DFT results

According to PBEsol, RuAlCo (space group Pmm2) (remark: not the ground state) has a net spin moment of 0.21 μB/atom.
According to PET-OMat-S (machine-learned potential), Pd₄InSn₂Sb (space group Pmm2) (using the Ni₄InSn₂Sb cell parameters) has a B0 of 193 GPa.
According to r2SCAN, CuC₂N₃ (space group Pnma) (-2% biaxial strain parallel to (001)) has a computed smallest valence-to-conduction band gap at the same k-point of 2.872 eV.
At the AM05 level, alpha-Ta₂C (space group P3̄m1) shows a B0 of 279 GPa.
At the HSE06 level, Ga₂S₃ (space group I4₁md) shows a computed energy gap of 3.74 eV. Measurements on Ga2S3 (Cc) find a band gap of 3.2 eV.
At the r2SCAN level, Ta3Nb2Rh (space group P4/mmm) shows a computed energy gap of 0.00 eV.
At the SG4 level, MgZn3SeTe3 (space group R3m) shows a CBM effective mass of 0.11 mₑ.
At the PBEsol level, Ta₂CN (space group I4₁/amd) shows a density of electronic states g(E) within roughly 0.2 eV on either side of the Fermi level of 0.411 states/eV per atom and an E − E(P3m1) of -507.0 meV per atom.
At the r2SCAN level, Ba₃Al₂Ge₂ (space group Immm) shows a density of electronic states g(E) within roughly 0.2 eV on either side of the Fermi level of 0.368 states/eV per atom, a shear modulus (VRH average) of 22.85 GPa, a VRH-averaged elastic modulus E of 56.69 GPa, a Hill-averaged Poisson ratio of 0.240, an aggregate compressional wave velocity VP of 3.848 km/s and a speed of sound (shear waves, polycrystal) of 2.249 km/s.
At the PBEsol level, Mo3RuIrPt (space group Amm2) (+2.4% uniaxial strain along [001]) shows a mean atomic volume of 14.7 A^3/atom.
According to r2SCAN, CsLuZnF₆ (space group P312) (using the CsScZnF₆ cell parameters) has a computed energy gap of 5.99 eV.
At the PBEsol level, Ba₂FePbS₆ (space group P4/mmm) shows a heat of formation of -0.82 eV per atom.
According to SevenNet-l3i5 (machine-learned potential), Zr₆NiSn₂ (space group P6̄2m) has a mean atomic volume of 21.7 A^3/atom.
According to r2SCAN+SOC, ZrTi₂MoZn₂ (space group Cmmm) (-1.5% [001] uniaxial strain) has a mean atomic volume of 16.5 A^3/atom.
At the LDA level, SrMnIn₃ (space group Pm3̄m) (+1% [001] uniaxial strain) shows a computed energy gap of 0.00 eV.
According to r2SCAN, Mn6Si3Ge (space group R3m) (at 12 GPa) has a computed energy gap of 0.00 eV.
According to r2SCAN, Tl₂H₄AsPO₈ (space group C2) (using the Cs₂H₄AsPO₈ cell parameters) has a CBM effective mass of 1.11 mₑ.
According to PBEsol, Ni₅Ag₃ (space group Fmmm) (-3.6% [100] uniaxial strain) has a density of electronic states g(E) within roughly 0.2 eV on either side of the Fermi level of 1.399 states/eV per atom, a spin polarization near EF of -63.56 %, a largest atomic spin magnetic moment of 0.462 μ_B, an E_strain of 11.03 meV per atom and a σ_uniaxial (tensile > 0) of -8.390 GPa.
According to DSH, C₂H₈N₂ (space group P2₁/c) (under 1 GPa pressure) has a computed energy gap of 8.12 eV.
At the PBEsol+DMFT level, β-Cr₂N (space group P3̄1m) (uniaxially strained by -2.4% along [0001], zero transverse strain) shows a largest paramagnetic-state d-shell local moment at long times of 0.423 μ_B, a maximum equal-time d-shell moment of 2.042 μ_B and a quasi-particle mass in units of the bare band mass of 1.504.
According to HSE06, Sn₄PbSiN₂ (space group P2/m) has a heat of formation of 0.61 eV per atom.
According to r2SCAN, BaCa₂Sn (space group Cmcm) ((001) biaxial strain, ε∥ = +1.6%, ε⊥ = 0) has a nearest-neighbor distance averaged over all atoms of 3.400 angstrom, a minimum first-shell coordination distance d_min of Ca of 3.267 angstrom and a longest center-to-vertex distance in the Ca coordination polyhedron of 3.304 angstrom.
At the PBEsol level, FeCo₃Ru₄Ni₆ (space group Pm) shows a mean atomic volume of 11.5 A^3/atom.
At the rVV10 level, C₂₈H₂₀N₂O₂S₂ (space group P2₁/c) (under 1 GPa pressure) shows a mean atomic volume of 9.3 A^3/atom. In the lab, C28H20N2O2S2 (P21/c) at ambient pressure shows a volume of 10.08 Å³/atom (123 K, diffraction).
According to HSE06, ordered Sn₀.₂₅Ge₀.₇₅Se (space group R3̄m) (remark: doubtful: it includes the strain energy of another functional's geometry) has a heat of formation of -0.19 eV per atom.
At the r2SCAN+SOC level, TeBr (space group P-1) shows a CBM effective mass of 0.34 mₑ.
According to PBEsol, Ta₃Cu₅ (space group P4/mmm) (+1.6% biaxial strain parallel to (001)) (remark: doubtful) has an E_strain of 4.073 meV per atom.
At the r2SCAN level, V₂W₂C₃ (space group C2/m) shows a computed energy gap of 0.00 eV.
At the PBEsol level, Nb3Ta2Mo4 (space group P-3m1) (remark: doubtful) shows a density of electronic states g(E) within roughly 0.2 eV on either side of the Fermi level of 0.643 states/eV per atom.
At the r2SCAN level, Au₇Cu₂In₂ (space group Immm) shows a mean atomic volume of 17.9 A^3/atom.
At the AM05+SOC level, MgLa₂MoO₆ (space group R3̄) shows a density of electronic states g(E) within roughly 0.2 eV on either side of the Fermi level of 0.449 states/eV per atom, a largest atomic spin magnetic moment of 1.458 μ_B and a largest magnitude of the atomic orbital moment μL of 0.128 μ_B.
At the rVV10 level, C₁₄H₁₀N₄Te₄ (space group P1̄) (under 1 GPa pressure) shows a mean atomic volume of 12.2 A^3/atom.